DSH predicts that Cl₃F (space group Cmc2₁, No. 36) (at 4 GPa) has a calculated energy band gap of 5.43 eV.
rVV10 predicts that rhombohedral antimony telluride (-0.8% uniaxial strain along [1-100]) has a calculated energy band gap of 0.00 eV. Experimentally, unstrained Sb2Te3 (rhombohedral, R-3m) has a band gap of 0.3 eV.
HSE predicts that Y₂SeH₄ (space group R-3m, No. 166) has a volume of 12.4 Å³/atom.
r²SCAN gives RbScS2O8 (space group P-3m1) (remark: doubtful) a conduction-band effective mass of 1.33 mₑ.
PBEsol+D3 predicts that cubic perovskite cesium cadmium chloride (+3% biaxial strain in the (001) plane) has a volume of 28.9 Å³/atom. As measured, unstrained CsCdCl3 (Pm-3m) has a volume of 28.12 Å³/atom (diffraction).
r2SCAN+D3(BJ)-ATM predicts that K2YO6I (space group Fm-3m) has a ΔHf of -1.98 eV/atom.
SevenNet-0+D3(BJ) (machine-learned potential) gives Cs₂Cd₂SSe₂ (space group C2/m, No. 12) (-1% biaxial strain in the (100) plane) a min. optical phonon freq. at Γ (imag. as negative) of 33.60 cm-1.
r2SCAN+rVV10 gives WMoS₃Te (space group P3m1, No. 156) a calculated minimum direct band gap of 0.734 eV.
GGA-PBEsol gives LaTi2TaO8 (space group I-4m2) (remark: doubtful) a basal-plane (⊥ c) lattice thermal conductivity at T = 300 K of 3.155 W/m-K.
GW (G0W0@PBE) predicts that NaLa₂InTe₄ (space group P2/m, No. 10) has a calculated energy band gap of 0.95 eV.
PET-OMAD-S (machine-learned potential) predicts that Zn₂Ge₂P₃Bi (space group C2, No. 5) has a bulk modulus of 67 GPa.
GGA-PBEsol gives MgPb₂S₂Se (space group I4/mmm, No. 139) a bulk modulus of 56 GPa.
HSE predicts that Ga3BN2P2 (space group P-4m2) has a calculated minimum direct band gap of 0.988 eV, a Hill shear modulus of 100.7 GPa, an E_Hill of 247.6 GPa, an elastic modulus C11 of 308.1 GPa, an elastic modulus C12 of 42.02 GPa and an elastic modulus C13 of 107.1 GPa.
r²SCAN predicts that BaInAl₂Ge (space group Imm2, No. 44) has an EPC constant λ of 0.457 and a conduction-electron mean free path at 300 K of 7.580 nm.
r²SCAN predicts that CoAl₂ (space group Fm-3m, No. 225) has a ΔHf of -0.20 eV/atom.
MACE-MPA-0+D3(BJ) (machine-learned potential) predicts that NaPtPS₄ (space group I4/mcm, No. 140) has a ΔHf of -0.60 eV/atom.